Calculated properties

Calculations on Te incorporated on the S sublattice (TeS) (6-fold site) in Nb3S4 (space group P63/m, #176) (site fraction 1/16) with DFT (r2SCAN) yield a length of lattice vector a of 9.742 Å, a c of 3.443 Å, an average bond length at the dopant site (6 nearest neighbors) of 2.786 Å and a ΔV_atom/V_atom of 3.754 %.
Calculations on Bi incorporated on the S sublattice (BiS) in zinc-blende beryllium monosulfide (site fraction 1/27) with DFT (r2SCAN) yield a length of lattice vector a of 4.905 Å, an average bond length at the dopant site (4 nearest neighbors) of 2.390 Å and a ΔV_atom/V_atom of 2.232 %.
With r2SCAN+D3(BJ), we obtain for VZrS2Se2 (space group P-3m1, #164) a length of lattice vector a of 3.553 Å and a c of 11.86 Å.
Calculations on Cl incorporated on the S sublattice (ClS) (site 3 of 4) in Pb4Sn3S4Se3 (space group Cm, #8) (site fraction 1/12) with DFT-PBEsol yield a length of lattice vector a of 7.262 Å, a unit cell dimension b of 4.151 Å, a c of 24.40 Å, an average bond length at the dopant site (6 nearest neighbors) of 3.100 Å and a ΔV_atom/V_atom of 0.670 %.
With DFT (r2SCAN), we obtain for Al substituting for Zn (next to 4 Pt and 4 Zn) in ZrPtZn2 (space group F-43m) (1 in 16) a length of lattice vector a of 6.372 Å, an average bond length at the dopant site (8 nearest neighbors) of 2.740 Å and a ΔV_atom/V_atom of 0.160 %.
With DFT-PBEsol, we obtain for Sc2Co3Pt (space group R-3m) a length of lattice vector a of 4.798 Å and a c of 12.68 Å.
Calculations on CaZnSn (space group P63mc) with DFT (r2SCAN) yield a length of lattice vector a of 4.644 Å and a c of 7.577 Å. Experiment gives it a = 4.655, c = 7.628 Å (diffraction).
Calculations on Cu substituting for Nb in C15 NbCo2 (space group Fd-3m) (1 in 8) with DFT (r2SCAN) yield a length of lattice vector a of 6.750 Å, an average bond length at the dopant site (16 nearest neighbors) of 2.783 Å and a ΔV_atom/V_atom of 3.445 %.